| compound | symmetry | case | theory | remark | mean atomic volume [Å3/atom] | experiment |
|---|---|---|---|---|---|---|
| LiCa2AgBr6 | R3 | +1.5% uniaxial strain along [1-100] | r²SCAN | - | 29.0 | - |
| HfZrGe₂O₈ | No. 82 | - | PET-MAD-S 1.6 (machine-learned potential) | - | 10.4 | - |
| V5Sn | Cmmm | - | r²SCAN+SOC | - | 14.4 | - |
| CoCu₄ | No. 12 | - | HSE | doubtful | 11.9 | - |
| Ti₄PAsBiSb | No. 10 | (001) biaxial strain, ε = -3% | MACE-MPA-0 (machine-learned potential) | - | 18.5 | - |
| Hf₃S₂Se₃Te | No. 156 | - | r²SCAN+D3(BJ) | - | 25.1 | - |
| MgAg2SiTe4 | I-42m | -3% biaxial strain in the (100) plane | HSE | - | 30.7 | - |
| Ca₃In₂Sn | No. 65 | - | r²SCAN+rVV10 | - | 27.8 | - |
| K₂BiIO₆ | No. 225 | - | HSE | - | 14.6 | - |
| Ba₃In₂O₅Se | No. 123 | - | SevenNet-0 (machine-learned potential) | - | 19.9 | - |
| TaS | I41md | - | SCAN+rVV10 | - | 15.1 | - |
| FrK₂F₃ | No. 164 | - | PET-MAD-S 1.6 (machine-learned potential) | - | 22.4 | - |
| MnRh₂Al₃ | No. 123 | (001) biaxial strain, ε = +0.75% | DFT-LDA | - | 12.7 | - |
| LaNiBi | No. 216 | - | HISS+SOC | - | 24.9 | - |
| Nb2Ru | P-3m1 | - | SCAN+rVV10 | - | 16.2 | - |
| K₂GeCl₆ | No. 87 | - | r²SCAN+D3(BJ)-ATM | - | 25.3 | - |
| 2H-NbSe₂ | - | - | DFT-LDA | - | 20.9 | volume = 21.44 Å³/atom (diffraction) |
| ScAu₄ | No. 87 | [110] axis strained uniaxially by +0.8% | GGA-PBEsol | - | 17.3 | - |
| NbMoVCrC₂ | No. 99 | - | HSEsol | - | 11.1 | - |
| CaIrGe3 | I4mm | - | SG4 | - | 19.2 | - |
| TiPtCuZn | No. 119 | - | vdW-DF | - | 15.1 | - |
| Ba₄Pt₄Zn₃Cd | No. 44 | - | PET-MAD-S 1.6 (machine-learned potential) | - | 26.5 | - |
| CaZnAsN | P4/nmm | - | BEEF-vdW | - | 18.2 | - |
| ZnAsInS₄ | No. 74 | - | GGA-PBEsol | - | 20.6 | - |